First-principles data

According to revPBE, TaAlB4 (tantalum aluminum boride) in Pmmm has a density of electronic states g(E) within roughly 0.2 eV on either side of the Fermi level of 0.203 states/eV per atom. At the PBEsol+SOC level, cubic O3SrTi (biaxially strained by -2% in the (001) plane) shows a calculated lowest direct bandgap of 2.184 eV. In experiments on unstrained O3SrTi (perovskite, Pm-3m), the smallest direct gap is 3.75 eV (ellipsometry). According to GW (G₀W₀@PBE), AgI in F-43m has a calculated lowest direct bandgap of 2.335 eV. When it is measured, the band gap is 2.8 eV (zincblende). According to PBE, ordered Cd0.5Mg0.5S0.5Te0.5 in R3m (biaxially strained by +3% in the (10-10) plane) has a lattice constant a of 4.296 Å, a lattice constant c of 22.21 Å, a ρ of 4.049 g/cm³, a mean NN distance of 2.639 Å, a minimum first-shell distance around S of 2.567 Å and a longest S–neighbour distance in the first coordination sphere of 2.617 Å. At the PBE level, Y2ZrNi4Si6 in I4/mmm shows a lattice constant a of 3.796 Å and a lattice constant c of 29.18 Å. According to LDA, ordered Ta0.5Nb0.5C in P-6 (biaxially strained by -0.8% in the (0001) plane) has a density of electronic states g(E) within roughly 0.4 eV on either side of the Fermi level of 0.544 states/eV per atom. According to r²SCAN, rhombohedral KNbO3 in R3m (-0.5% uniaxial strain along [11-20]) has an electron band mass of 0.75 m_e. At the r²SCAN+SOC level, AuGaTe2 (gold gallium telluride) in P-3m1 shows a density of electronic states g(E) within roughly 0.2 eV on either side of the Fermi level of 0.433 states/eV per atom and a mean Fermi velocity ⟨vF⟩ of 6.903 10⁵ m/s. According to PET-OMat-S (machine-learned potential), intermetallic NiAu4 in Im-3m has a B0 of 111 GPa. According to PBEsol, LuYZrTa in Pmm2 (at 8 GPa) has a density of electronic states g(E) within roughly 0.2 eV on either side of the Fermi level of 0.856 states/eV per atom and a mean Fermi velocity ⟨vF⟩ of 2.980 10⁵ m/s. According to PBE, HfTa4C5 in R-3m has a calculated band-gap energy of 0.00 eV. According to PBE+U, Rb2Cr6O13 (rubidium chromium oxide) in C2/m has an E_f of -1.99 eV/atom.